When Sc$_2$MnCo$_3$ (P-3m1, no. 164) is calculated with PET-OMat-S (machine-learned potential), the volume per atom is 14 Å³/atom.

When A15 V$_3$Au (Pm-3n, no. 223) (-0.5% uniaxial strain parallel to [001]) is calculated with DFT-r2SCAN, the volume per atom is 14 Å³/atom. Experimentally, unstrained V3Au (Pm-3m) has a volume of 15.57 Å³/atom (diffraction).

When PbCdSnS$_3$ (P3m1, no. 156) is calculated with PET-OMAD-S (machine-learned potential), the volume per atom is 23 Å³/atom.

When Zr2SbP (P63/mmc) is calculated with N12, the volume per atom is 20 Å³/atom.

We ran SevenNet-0 (machine-learned potential) on TaV$_3$Ir$_2$Co$_4$ (Cmmm, no. 65) and found that its volume per atom is 13 Å³/atom.

When Zr$_2$S (P6$_3$/mmc, no. 194) (at a pressure of 5 GPa) is calculated with DFT-r2SCAN, the volume per atom is 20 Å³/atom.

We ran MS1 on NaCl$_3$ (R-3m, no. 166) (-1% uniaxial strain parallel to [1-100]) (remark: doubtful: the cells may differ in a second way, such as a distortion that only some of them made, so their differences needn't come from the stated change) and found that its volume per atom is 29 Å³/atom.

We ran DFT-r2SCAN on Ag$_2$MgSiO$_4$ (I-4, no. 82) and found that its volume per atom is 13 Å³/atom.